[PET-OMat, harmonic, on a structure that the potential relaxed and DFT didn't] CsCl-type CsI (Pm-3m): TO(Γ) frequency = 45.7 cm-1 [experimental value: zone-centre TO phonon = 63.7 cm⁻¹ (CsCl structure, 298 K, inelastic neutron scattering)]
[PBE+D3] trigonal selenium: static dielectric constant ε_0 = 25.4 [experimental value: static permittivity = 8.5 (hexagonal (grey, metallic), at 3.3 cm wavelength)]
[rev-vdW-DF2] vacancy-ordered double perovskite rubidium hexabromotellurate (Fm-3m, cubic): volume = 34.4 Å³ per atom
[PBE+D3] ReCl3 (R-3m): lattice parameter along the a axis = 10.227 Å, length of lattice vector c = 20.533 Å [experimental value: a = 10.33, c = 20.36 Å (diffraction)]
[BLYP] ZrSiO4 (I41/amd): second-order elastic constant C33 = 425 GPa, second-order elastic constant C44 = 97.3 GPa, second-order elastic constant C66 = 48.0 GPa [experimental value: C33 = 490 GPa (ultrasonic pulse superposition and phase comparison), C44 = 113.5 GPa (zircon, 293 K, resonant ultrasound spectroscopy), C66 = 48.5 GPa (zircon, single crystal, set iii of three)]
[r²SCAN+rVV10] PtPb (P63/mmc): cohesive energy per atom = 4.90 eV atom⁻¹
[r2SCAN] Ba2V2Te2O11 (P21/m): computed minimum vertical gap between the valence and conduction bands = 3.55 eV
[revTPSS] α-P4S3 (Pnma) (remark: it relaxed far from the starting structure): computed minimum vertical gap between the valence and conduction bands = 3.17 eV
[PBEsol] defect chalcopyrite zinc gallium selenide: computed minimum vertical gap between the valence and conduction bands = 1.43 eV [experimental value: band gap = 2.2 eV (defect chalcopyrite, 298 K, approximate)]
[SCAN] stephanite (Ag5SbS4): volume = 21.1 Å³ per atom [experimental value: volume = 20.80 Å³/atom (diffraction)]
[r²SCAN+D3] C15 Co2Hf: volume = 13.4 Å³ per atom [experimental value: volume = 13.68 Å³/atom (diffraction)]
[r²SCAN+D4] LiBa4Ga5Se12 (P-421c): E_form = -1.44 eV atom⁻¹